{"compound": "monoclinic ordered Mg₀.₅Zn₀.₅S", "space_group": "Cm", "system": "(001) biaxial strain, ε = +2.4%", "method": "r2SCAN", "maximum distance from Zn to its first-shell neighbors [Å]": 2.384, "perpendicular strain ε⊥ along the (001) normal [%]": -1.861}
{"compound": "Nb3ZrO8", "space_group": "I-42m", "system": "-0.75% biaxial strain in the (110) plane", "method": "PBEsol", "volume [A^3/atom]": 10.5}
{"compound": "2H-GaP", "system": "(10-10) biaxial strain, ε = -0.8%", "method": "GW (G0W0 from PBE)", "calculated energy band gap [eV]": 1.96, "experimental value": "GaP (wurtzite, P63mc): band gap = 2.13 eV (nanostructure, 4 K)"}
{"compound": "PtSSe", "system": "atomically thin sheet, biaxially strained in plane by +1%", "method": "PBE", "E(ε) − E(0) [meV atom⁻¹]": 2.040, "avg. in-plane σ2D (tension > 0) [N/m]": 0.974}